First-principles data

With r2SCAN+rVV10, we obtain for C₃₀H₄₈O₂ (#2) a mean atomic volume of 7.7 Å³ per atom.
With r²SCAN, we obtain for IrPt3Sn4 (P2/m) a mean atomic volume of 20.1 Å³ per atom.
With r²SCAN, we obtain for Rb₃Sc(PO₄)₂ (#164) a mean atomic volume of 15.2 Å³ per atom.
With r²SCAN, we obtain for K₃Nd₂ErO₆ (#12) a mean atomic volume of 17.0 Å³ per atom.
With r²SCAN, we obtain for V₂Te₃ (#11) a mean atomic volume of 25.1 Å³ per atom.
With r2SCAN+rVV10, we obtain for InSnSb (#156) a mean atomic volume of 28.8 Å³ per atom.
Calculations on RbCuInBr6 (P1) with r2SCAN+rVV10 yield a mean atomic volume of 32.3 Å³ per atom.
Calculations on PbSb₄S₇ (#11) with r2SCAN+rVV10 yield a mean atomic volume of 25.0 Å³ per atom.
With r2SCAN+U+rVV10, we obtain for CsCuCrCl₆ (#5) a mean atomic volume of 28.6 Å³ per atom.
Experimentally, Eu2(CO3)2(C2O4)·2H2O (Amm2) has a volume of 13.10 Å³/atom (101 K, diffraction). With r²SCAN, we obtain for Eu2(CO3)2(C2O4)·2H2O (Amm2) a mean atomic volume of 13.4 Å³ per atom.
With r2SCAN+rVV10, we obtain for Ag4SnSe4 (Cmcm) a mean atomic volume of 25.1 Å³ per atom.
With r²SCAN, we obtain for BaMg₁₁Au (#12) a mean atomic volume of 24.1 Å³ per atom.
Calculations on Fr2PdBr5 (P4/mmm) with r2SCAN+rVV10 yield a mean atomic volume of 37.9 Å³ per atom.
With r²SCAN, we obtain for Ca₄SnAs (#123) a mean atomic volume of 31.9 Å³ per atom.
With r²SCAN, we obtain for AgGa4Sn (C2/m) a mean atomic volume of 20.7 Å³ per atom.
With r²SCAN, we obtain for TiTaSb (I4/mmm) a mean atomic volume of 19.5 Å³ per atom.
Calculations on Y₂RhSn (#123) with r²SCAN yield a mean atomic volume of 23.3 Å³ per atom.
Calculations on AgNbS4 (P1) with r²SCAN yield a mean atomic volume of 23.3 Å³ per atom.
Calculations on Li₅US₅ (#12) with r²SCAN yield a mean atomic volume of 20.0 Å³ per atom.
Calculations on CrAsO4 (I41md) with r2SCAN+U yield a mean atomic volume of 9.6 Å³ per atom.
With r²SCAN, we obtain for CaRh₄O₈ (#166) a mean atomic volume of 13.2 Å³ per atom.
With r2SCAN+rVV10, we obtain for PaOTeBr (#160) a mean atomic volume of 24.6 Å³ per atom.
With r²SCAN, we obtain for Sc₈PdAg₂ (#12) a mean atomic volume of 21.8 Å³ per atom.
Calculations on Sr₂CuF₈ (#12) with r²SCAN yield a mean atomic volume of 12.7 Å³ per atom.